{"compound": "GeSi2O6", "space_group": "#21", "system": "[001] axis strained uniaxially by +0.5%", "method": "DFT-r2SCAN", "computed E_gap [eV]": 5.34}
{"compound": "CoNiCu", "space_group": "#107", "method": "DFT-PBEsol", "computed E_gap [eV]": 0.00}
{"compound": "VCoNiSi3", "space_group": "#160", "system": "uniaxial ε_[0001] = +3.6%, ε_⊥ = 0", "method": "BLYP", "computed E_gap [eV]": 0.00}
{"compound": "SnGeSe2", "system": "sheet", "method": "DFT-HSE06", "remark": "doubtful: the k-points may have missed a band edge, or a crossing of bands", "computed E_gap [eV]": 1.53}
{"compound": "Ge7Si", "space_group": "#156", "system": "uniaxial ε_[11-20] = -2.25%, ε_⊥ = 0", "method": "DFT-r2SCAN", "computed E_gap [eV]": 0.28}
{"compound": "SnSi2C3", "space_group": "P3m1", "method": "PBEsol0", "computed E_gap [eV]": 1.92}
{"compound": "zinc-blende boron monophosphide", "space_group": "#216", "method": "HSEsol", "computed E_gap [eV]": 1.91, "measured": "band gap = 2.2 eV (powder, optical spectroscopy)"}
{"compound": "t-zirconium oxide", "method": "GW (G0W0 from PBE)", "computed E_gap [eV]": 5.49, "measured": "band gap = 5.8 eV (tetragonal)"}
{"compound": "SnGeO4", "space_group": "#113", "method": "DFT-r2SCAN", "computed E_gap [eV]": 1.85}
{"compound": "Sr3HfSnO7", "space_group": "#107", "method": "DFT-PBE", "computed E_gap [eV]": 2.52}
{"compound": "H2CdSnO4", "space_group": "Pm", "method": "HSE06@PBE", "computed E_gap [eV]": 2.73}
{"compound": "Mg2SSe", "space_group": "#156", "system": "uniaxial ε_[0001] = +2%, ε_⊥ = 0", "method": "GW (G0W0 from PBE)", "computed E_gap [eV]": 4.27}
{"compound": "HfSnO4", "space_group": "#65", "method": "DFT (LDA)", "computed E_gap [eV]": 2.47}
{"compound": "Pb5Zn3S7Se", "space_group": "#156", "method": "HSE06@PBE", "computed E_gap [eV]": 1.31}
{"compound": "SnGe3Se3Te", "space_group": "#6", "method": "DFT-PBE", "computed E_gap [eV]": 0.30}
{"compound": "β-lead difluoride", "system": "strained +1.5% in shear between [110] and [001]", "method": "HSE06@PBE", "computed E_gap [eV]": 5.76, "measured": "unstrained PbF2 (Fm-3m): band gap = 5.84 eV (298 K, reflectance)"}